LiCeU2Se4 (space group P2/m) by r2SCAN meta-GGA => mean atomic volume 26 A^3/atom
Ga₂VTi₂ (space group P4/mbm, tetragonal) by r2SCAN meta-GGA => mean atomic volume 16 A^3/atom
Tl₃Mg₅Rb₂ (space group I4/mmm, tetragonal) by r2SCAN meta-GGA => mean atomic volume 31 A^3/atom
Ca3ZnGa2 (space group Cmmm) by r2SCAN meta-GGA => mean atomic volume 24 A^3/atom
Cu₂Sr₃O₄F₂ (space group I4/mmm, tetragonal) by r2SCAN+U => mean atomic volume 14 A^3/atom
MnNiSi (space group P-62m) by r2SCAN meta-GGA => mean atomic volume 12 A^3/atom
HfZr2Pd9 (space group P4/mmm) by r2SCAN meta-GGA => mean atomic volume 16 A^3/atom
Rh₂VScSb₂ (space group Pmn2₁, orthorhombic) by r2SCAN meta-GGA => mean atomic volume 19 A^3/atom
Cu₃Ti₂ (space group Cmcm, orthorhombic) by r2SCAN meta-GGA => mean atomic volume 14 A^3/atom [experimental value: Cu3Ti2 (I4/mmm): volume = 13.77 Å³/atom (diffraction)]
TlCs₄F₅ (space group I4, tetragonal) by r2SCAN meta-GGA => mean atomic volume 26 A^3/atom
UCuBa₂S₅ (space group Cmc2₁, orthorhombic) by r2SCAN+rVV10 => mean atomic volume 25 A^3/atom
K2Sn3Cl8 (space group C2/m) by r2SCAN+rVV10 => mean atomic volume 31 A^3/atom
ZrTeS (space group P6₃mc, hexagonal) by r2SCAN+rVV10 => mean atomic volume 27 A^3/atom
CrBr₂F₂ (space group Cmmm, orthorhombic) by r2SCAN+U+rVV10 => mean atomic volume 20 A^3/atom
MnCs₂I₆ (space group Fm3̄m, cubic) by r2SCAN+U+rVV10 => mean atomic volume 40 A^3/atom
Pd₂MgCa₈ (space group C2/m, monoclinic) by r2SCAN meta-GGA => mean atomic volume 33 A^3/atom
NpYBr₆ (space group C2, monoclinic) by r2SCAN+rVV10 => mean atomic volume 36 A^3/atom
AgAl6 (space group P-1) by r2SCAN meta-GGA => mean atomic volume 16 A^3/atom
InY₃P (space group Pnma, orthorhombic) by r2SCAN+rVV10 => mean atomic volume 27 A^3/atom
SnMn (space group P6/mmm, hexagonal) by r2SCAN meta-GGA => mean atomic volume 20 A^3/atom
SnCrKS₄ (space group Pm, monoclinic) by r2SCAN meta-GGA => mean atomic volume 25 A^3/atom
MgGa8Al2 (space group P-1) by r2SCAN meta-GGA => mean atomic volume 18 A^3/atom
OsKCsBr₆ (space group C2, monoclinic) by r2SCAN+rVV10 => mean atomic volume 38 A^3/atom
La4ZnGa3 (space group I4/mmm) by r2SCAN meta-GGA => mean atomic volume 27 A^3/atom